{"formula": "orthorhombic SnSi3Ge4", "sg": "Amm2, No. 38", "case": "(010) in-plane biaxial strain of -1.2%", "xc": "hybrid DFT (HSE06)", "computed minimum direct band gap [eV]": 0.481}
{"formula": "orthorhombic InNbO4 (indium niobium oxide)", "sg": "Cmmm, No. 65", "case": "(001) in-plane biaxial strain of -1%", "xc": "HSE06@PBE", "computed minimum direct band gap [eV]": 4.134}
{"formula": "monoclinic Sn3SiO8", "sg": "C2/m, No. 12", "case": "fixed Ge3SiO8 cell", "xc": "hybrid DFT (HSE06)", "computed minimum direct band gap [eV]": 5.393}
{"formula": "MgZn2Te3", "sg": "P63mc", "xc": "HSE06@PBE", "computed minimum direct band gap [eV]": 2.256}
{"formula": "tetragonal YScN2 (yttrium scandium nitride)", "sg": "P4/mmm, No. 123", "case": "+1.8% shear, axes [001] and [110]", "xc": "PBE0", "computed minimum direct band gap [eV]": 1.672}
{"formula": "Cd2TiGeO6", "sg": "R3", "case": "-2% biaxial strain in the (0001) plane", "xc": "PBE+U", "computed minimum direct band gap [eV]": 2.372}
{"formula": "monoclinic YNbO4 (yttrium niobium oxide)", "sg": "P2/c, No. 13", "xc": "RPBE", "computed minimum direct band gap [eV]": 3.589, "experiment": "YNbO4 (C2/c): band gap = 4.4 eV (transmittance)"}
{"formula": "cubic Pb2ZrSnO6 (lead zirconium tin oxide)", "sg": "Fm-3m, No. 225", "xc": "HSE06@PBE", "computed minimum direct band gap [eV]": 3.675}
{"formula": "CaC2", "sg": "R-3m", "xc": "HSE06@PBE", "computed minimum direct band gap [eV]": 5.228}
{"formula": "m-HfO2", "case": "+3% axial strain in the [100] direction", "xc": "DFT (PBEsol)", "computed minimum direct band gap [eV]": 3.852, "experiment": "unstrained HfO2 (monoclinic, P21/c): smallest direct gap = 5.61 eV (powder, 300 K, diffuse reflectance)"}
{"formula": "Sr3Zr2TiO9", "sg": "Cmmm", "case": "+2.25% shear strain between [010] and [100]", "xc": "PBE0+D3(BJ)-ATM", "computed minimum direct band gap [eV]": 5.223}
{"formula": "wurtzite GaSb", "case": "+1% biaxial (0001) strain at constant perpendicular cell length", "xc": "revPBE+D3(BJ)", "remark": "doubtful: the gap is so narrow that the bands may be crossed or inverted", "computed minimum direct band gap [eV]": 0.064, "experiment": "GaSb (P63mc): band gap = 0.84 eV (nanostructure, monochromated valence EELS onset)"}
{"formula": "hexagonal Al2S3 (aluminum sulfide)", "sg": "P6_1, No. 169", "case": "at p = 2 GPa", "xc": "HSE06@PBE", "computed minimum direct band gap [eV]": 4.318, "experiment": "Al2S3 (P61) at ambient pressure: band gap = 4.1 eV"}
{"formula": "24R-SiC", "case": "(0001) in-plane biaxial strain of +1.5%", "xc": "optB88-vdW", "computed minimum direct band gap [eV]": 2.956, "experiment": "unstrained SiC (cubic, F-43m): smallest direct gap = 6.0 eV (300 K)"}
{"formula": "cubic Cd3ZnS4 (cadmium zinc sulfide)", "sg": "P-43m, No. 215", "case": "fixed Cd3ZnSe4 cell", "xc": "HSE06@PBE", "computed minimum direct band gap [eV]": 1.857}
{"formula": "defect chalcopyrite CdGa2Se4", "sg": "I-4, No. 82", "xc": "DFT (PBEsol)", "computed minimum direct band gap [eV]": 1.366, "experiment": "smallest direct gap = 2.41 eV (optical absorption)"}